Simulation summary

tetragonal neodymium iron oxide (Nd2FeO4) (No. 139) by PBEsol => formation energy per atom -2.74 eV/atom
fluorite-type silica by MACE-MPA-0 (machine-learned potential) => relative energy E_rel (reference: P3221 structure) 1150 meV/atom
tetragonal rubidium potassium niobium oxide (RbKNb2O6) (No. 123), +1.6% uniaxial strain along [001] by PBEsol (remark: doubtful) => orientationally averaged effective hole mass (harmonic average) 1.397 m_0
monoclinic Si2GeN4 (No. 11) by GFN1-xTB (tight binding) => orientationally averaged effective hole mass (harmonic average) 2.068 m_0
cadmium bromide, 2D form, on the lattice of CdCl2 by HSE06 => ionization energy 7.73 eV
vanadium diselenide, 2D form by WC => N(E) within ~0.2 eV of EF 0.449 states/eV per atom, spin polarization around the Fermi energy -6.49 %, highest spin moment of any atom 0.855 μ_B
orthorhombic indium gallium aluminum antimonide (InGa2AlSb4) (No. 25), -2.25% biaxial strain in the (100) plane by PBEsol => elastic strain energy 10.16 meV/atom, average in-plane stress (σxx + σyy)/2 (tensile > 0) -2.379 GPa
B2 nickel monoaluminide (No. 221), on the lattice of IrAl by PBE => N(E) within ~0.2 eV of EF 0.477 states/eV per atom, average electron speed at the Fermi level 6.503 10⁵ m/s, Voigt–Reuss–Hill shear modulus 47.31 GPa, Young's modulus (Voigt–Reuss–Hill average) 120.2 GPa, stiffness matrix element C11 120.6 GPa, stiffness matrix element C12 70.79 GPa [experimental value: unstrained NiAl (Pm-3m): C12 = 143.2 GPa (single crystal); unstrained NiAl (B2, Pm-3m): shear modulus = 71.5 GPa (298 K), Young's modulus = 206 GPa; unstrained NiAl (Pm-3m): C11 = 204.6 GPa (single crystal)]
rhombohedral MgAg intermetallic (No. 166), -3% biaxial strain in the (0001) plane by LDA => cell parameter a 2.892 Å, lattice parameter c 13.79 Å, theoretical density 6.588 g/cc, mean nearest-neighbour distance 2.842 Å, smallest first-neighbour distance of silver 2.842 Å, longest Ag–neighbour distance in the first coordination sphere 2.892 Å [experimental value: unstrained MgAg (beta', Pm-3m): density = 6.033 g/cm³ (single crystal, 300 K)]
monoclinic indium gallium aluminum nitride (InGaAl6N8) (No. 6), -2.4% uniaxial strain along [010] by PET-MAD-S 1.6 (machine-learned potential) => elastic strain energy 6.406 meV/atom, uniaxial stress (tension positive) -7.744 GPa
tetragonal MnCo7 intermetallic (No. 123) by LDA => net magnetic moment μ 1.76 μB per atom
tetragonal indium tantalate (No. 115) by GW (G0W0@PBE) => theoretical Eg (direct) 4.490 eV
rhombohedral Sb5Al2P2As5 (No. 160) by r2SCAN => N(E) within ~0.4 eV of EF 0.258 states/eV per atom
monoclinic indium disilicate (No. 12), -2% biaxial strain in the (001) plane by HSE06@PBE => theoretical bandgap 4.84 eV
rhombohedral yttrium scandium indium nitride (YSc2InN4) (No. 166) by HSE06 => theoretical bandgap 1.72 eV
tetragonal Sc6InB2Sb (No. 123) by PET-OMAD-S (machine-learned potential) => stiffness matrix element C44 57.92 GPa
tetragonal ordered W0.5Mo0.5O3 (No. 99), -2.4% biaxial strain in the (001) plane, other dimensions held by PBEsol => mean nearest-neighbour distance 1.795 Å, longest Mo–neighbour distance in the first coordination sphere 1.856 Å
monoclinic In7GaTe4Se4 (No. 6), -2% uniaxial strain along [100] by r²SCAN+D3(BJ) => longest Ga–neighbour distance in the first coordination sphere 2.637 Å, mean ε_trans 0.582 %
tetragonal GeBiSbS4 (No. 119) by PET-OMAD-S (machine-learned potential) (remark: without LO-TO splitting) => ω_max(Γ) 229 cm-1
tetragonal yttrium tantalum copper silicide (YTaCu2Si4) (No. 99) by PBEsol => N(E) within ~0.2 eV of EF 0.277 states/eV per atom
HfZr2S3Se3 (P3m1) by rev-vdW-DF2 => conduction-band effective mass 0.52 m_0
trigonal Ti2NbCAs2 (No. 156) by PBE => N(E) within ~0.2 eV of EF 0.652 states/eV per atom
TaWMo2 (P2/m) by LDA (remark: doubtful: it includes the strain energy of another functional's geometry) => formation energy per atom -0.06 eV/atom
hexagonal tantalum aluminum carbide (Ta3AlC2) (No. 194) by r2SCAN => formation energy per atom -0.67 eV/atom
La4Mn3FeSi4 (Pmm2), -3% biaxial strain in the (001) plane by PBEsol => theoretical bandgap 0.00 eV
orthorhombic potassium tetrafluoroaluminate (No. 65) by PBE+D4 (remark: doubtful) => orientationally averaged effective hole mass (harmonic average) 2.699 m_0
tetragonal calcium aluminum tantalum oxide (Ca2AlTaO6) (No. 87), at 4 GPa by HSE06@PBE => theoretical bandgap 6.04 eV
Zr2CAl MAX phase by r2SCAN => V/N 17.4 Å3/atom
TlRbSn2I6 (P4/mmm) by PET-OMat-S (machine-learned potential) => V/N 48.8 Å3/atom
wurtzite lithium fluoride, at 6 GPa by PBE+D4 => enthalpy referenced to the rock salt (B1) polymorph 75.40 meV/atom
La2Co3Cu3 (Pmmm), +2.4% biaxial strain in the (001) plane by RPBE (remark: doubtful) => N(E) within ~0.2 eV of EF 0.695 states/eV per atom
Ta3Nb5N8 (P3m1), +1.5% uniaxial strain along [0001], other dimensions held by r2SCAN => N(E) within ~0.4 eV of EF 0.071 states/eV per atom, elastic strain energy 5.907 meV/atom, uniaxial stress (tension positive) 11.91 GPa